DFT results

| compound | symmetry | functional | remark | result | experiment |
|---|---|---|---|---|---|
| tiemannite (mercuric selenide) | - | HSE06+D3 | - | elastic constant C33 68.1 GPa; elastic constant C44 22.9 GPa; elastic constant C66 22.9 GPa | C44 22.01 GPa (300 K, 10 MHz ultrasonic pulse-echo) |
| C14 TiCr2 | P63/mmc | BEEF-vdW | - | volume 14 Å³/atom | volume 14.05 Å³/atom (diffraction) |
| fluorite CdF2 | Fm-3m | rev-vdW-DF2 | - | lattice constant a 5.425 Å | a = 5.39 Å (cF12) |
| orthorhombic Ge1 P4 Rb4 Se12 | Pca21 | rVV10 | - | volume 30 Å³/atom | volume 30.18 Å³/atom (293 K, diffraction) |
| zincblende indium(III) antimonide | - | hybrid DFT (HSE06) | - | formation energy -0.2 eV/atom | formation enthalpy -30.5 kJ/mol (298.15 K) |
| matlockite-type bismuth oxide iodide | - | r2SCAN+D4 | - | lattice constant a 3.994 Å; lattice constant c 9.357 Å | a = 4.02, c = 9.16 Å (E0_1 type) |
| AuCl3 | P21/c | BEEF-vdW, with its ensemble's spread | - | formation energy -0.4 eV/atom | formation enthalpy -28.1 kcal/mol (298 K) |
| ilmenite-type manganese(II) titanate | - | PBE+D3 | D3 may have made this false | highest phonon at Γ with LO-TO splitting 664 cm⁻¹ | - |
| 2-manganese tetraphosphide | - | MS2 | - | calculated least direct gap 1.01 eV | MnP4 (monoclinic 8-layer (8L), C2/c): band gap 0.28 eV (single crystal, thermal gap, twice the resistivity activation energy, resistivity vs temperature) |
| trigonal Cd2 Eu1 P2 | P-3m1 | revPBE | - | net magnetic moment 1.4 μB/atom | saturation moment per atom 1.38 μB (trigonal CaAl2Si2-type, 1.8 K, magnetometry) |
| CrAs | Pnma | revPBE+D3 | - | elastic constant C33 183 GPa; elastic constant C44 61.7 GPa; elastic constant C66 145 GPa | - |
| spinel CdCr2O4 | Fd-3m | PBE+D3 | the highest of several | LO phonon at Γ 630 cm⁻¹ | - |
| thenardite-type cadmium orthosilicate | - | RPBE | - | isotropic shear modulus 34.7 GPa; isotropic Young's modulus 92.4 GPa; isotropic Poisson's ratio 0.333; elastic constant C11 128 GPa; elastic constant C12 40.1 GPa; elastic constant C13 108 GPa | - |
| double perovskite Ba2CoWO6 | - | HSE06+D3 | - | volume 13 Å³/atom | volume 13.33 Å³/atom (diffraction) |
| forsterite (magnesium orthosilicate) | - | PBE0 | - | volume 10 Å³/atom | volume 10.37 Å³/atom (295 K, diffraction) |
| rocksalt hafnium mononitride | Fm-3m | HSE06+D3 | - | isotropic shear modulus 183 GPa; isotropic Young's modulus 458 GPa; isotropic Poisson's ratio 0.251; elastic constant C11 684 GPa; elastic constant C12 117 GPa; elastic constant C13 117 GPa | shear modulus 202 GPa (cubic), Young's modulus 498 GPa (rock salt, orientation average from single-crystal elastic constants), Poisson's ratio 0.25 (cubic), C11 679 GPa (295 K, neutron scattering), C12 119 GPa (rock salt) |
| 2H-tin(IV) sulfide | P-3m1 | PBE+D3 | of the electrons alone, at long wavelengths | refractive index 2.85; birefringence 0.360 | refractive index 2.16 (at 589 nm, least principal value), size of the birefringence 0.69 (CdI2 type, single crystal, at 690 nm) |
| full-Heusler Ru2HfSn | - | DFT (LDA) | - | formation energy -0.6 eV/atom | - |
| Ir3Ge7-type molybdenum antimonide | - | DFT-PBE | - | formation energy 0.0 eV/atom | - |
| orthorhombic lanthanum gallate | - | DFT (r2SCAN) | - | static dielectric constant 27 | static permittivity 26 (low-frequency dielectric measurement) |
| tetragonal cadmium phosphide | - | optB86b-vdW | - | volume 24 Å³/atom | Cd3P2 (Pn-3m): volume 22.25 Å³/atom (diffraction) |
| titanite-type CaSi2O5 | C2/c | PBE0 | - | bulk modulus 180 GPa | bulk modulus 178.2 GPa (titanite A2/a, isothermal, A2/a phase stable above about 0.2 GPa, K' fixed at 4, high-pressure X-ray diffraction) |
| GdAlO3 perovskite | Pnma | PBE0 | - | bulk modulus 203 GPa | bulk modulus 203 GPa |
| D022 niobium trialuminide | - | MACE-MPA-0 (a learned potential that was trained on PBE), at its own relaxed structure and not DFT's | - | formation energy -0.4 eV/atom | - |